Computed values

rock salt ScN | MS-B86bl | atomic volume 11.6 Å³/atom; vs experimental value: volume 10.94 Å³/atom (diffraction)
Nb4Te4SeS (Cm), 1 + 1 superlattice | GAM (remark: doubtful: it includes the strain energy of another functional's geometry) | formation energy per atom -0.20 eV per atom
SrO$_{4}$ (P2/m) | SCAN+rVV10 (remark: doubtful: it includes the strain energy of another functional's geometry) | formation energy per atom -1.08 eV per atom
Co$_{4}$Ir$_{2}$MoNb (Pm), 1:1 superlattice | DFT-r2SCAN | formation energy per atom -0.12 eV per atom
Cu$_{2}$Ir$_{2}$RuAgNb$_{2}$ (Pmmm), 2:2 superlattice | mBEEF (remark: doubtful: it includes the strain energy of another functional's geometry) | formation energy per atom -0.06 eV per atom
GaMgTi (P6$_{3}$/mmc) | PET-MAD-S 1.6 (machine-learned potential) | B$_{0}$ 85 GPa
LiTlCl4 (C2/m) | r2SCAN+D3(BJ) | formation energy per atom -1.34 eV per atom
HgInAg$_{6}$Mg$_{4}$ (P2$_{1}$/m), 2:2 superlattice | MACE-MPA-0 (machine-learned potential) | G$_{H}$ 15.01 GPa | isotropic Young's modulus in the Voigt–Reuss–Hill (VRH) scheme 41.65 GPa | Poisson's ratio (Voigt–Reuss–Hill average) 0.388 | polycrystalline longitudinal elastic wave velocity v$_{l}$ 3.244 km s⁻¹ | v$_{t}$ (polycrystal) 1.391 km s⁻¹ | θ$_{D}$ from the mean sound velocity 175.7 K
Pt$_{3}$Nb (I4/mmm) | DFT-HSE06 | calculated E$_{g}$ 0.00 eV
Hf$_{6}$CN (P312) | DFT-PBEsol | formation energy per atom -0.76 eV per atom
GaInSe$_{3}$ (R3m) | SevenNet-l3i5+D3(BJ) (machine-learned potential) | stiffness matrix element C44 8.10 GPa | Poisson's ratio (Voigt–Reuss–Hill average) 0.316
PtPdSi (P4/nmm), 1:1 superlattice | DFT-PBEsol | atomic volume 15.2 Å³/atom
ZnCo$_{4}$Fe$_{2}$Si (P4/nmm), 2:2 superlattice | DFT-PBEsol | atomic volume 10.8 Å³/atom
MnCo3Ga4 (P4/mmm) | PET-OMat-S (machine-learned potential) | formation energy per atom -0.23 eV per atom
Sn$_{8}$AuCuNi$_{2}$ (P4/mmm), 1:1 superlattice | MACE-MPA-0 (machine-learned potential) | stiffness matrix element C44 8.33 GPa | Poisson's ratio (Voigt–Reuss–Hill average) 0.396 | polycrystalline longitudinal elastic wave velocity v$_{l}$ 3.412 km s⁻¹ | v$_{t}$ (polycrystal) 1.415 km s⁻¹ | θ$_{D}$ from the mean sound velocity 167.7 K
TiHfGe$_{2}$O$_{8}$ (P2/c), 2:2 superlattice | DFT-PBEsol (remark: doubtful) | effective mass of electrons 2.96 m₀
RhCoBaAsP (C222), 1:1 superlattice | DFT-r2SCAN | near-Fermi-level density of states (DOS, window half-width ≈ 0.4 eV) 0.744 states/eV per atom
AlInZr$_{2}$ (Cmmm) | DFT-PBEsol | near-Fermi-level density of states (DOS, window half-width ≈ 0.4 eV) 0.714 states/eV per atom
SnPbBi2O4Cl2 (Amm2) | DFT-PBEsol | formation energy per atom -1.34 eV per atom
MoPt2-type Pt$_{2}$V | DFT-HSE06 | near-Fermi-level density of states (DOS, window half-width ≈ 0.4 eV) 0.498 states/eV per atom | G$_{H}$ 122.1 GPa | isotropic Young's modulus in the Voigt–Reuss–Hill (VRH) scheme 319.5 GPa | Poisson's ratio (Voigt–Reuss–Hill average) 0.309 | polycrystalline longitudinal elastic wave velocity v$_{l}$ 5.071 km s⁻¹ | v$_{t}$ (polycrystal) 2.667 km s⁻¹
Pd$_{6}$NbTa (Pmm2), 1:1 superlattice | MACE-MPA-0 (machine-learned potential) | θ$_{D}$ from the mean sound velocity 332.6 K
FeAgCl$_{3}$I (P1) | DFT-HSE06 | atomic volume 35.5 Å³/atom
In4HgSeTeS (P2/m, #10), (1,1) superlattice | PET-MAD-S 1.6 (machine-learned potential) | atomic volume 26.0 Å³/atom
CoSe, 2D sheet, bilayer, 180° twist, Se on top of Se | optB86b-vdW | near-Fermi-level density of states (DOS, window half-width ≈ 0.2 eV) 0.981 states/eV per atom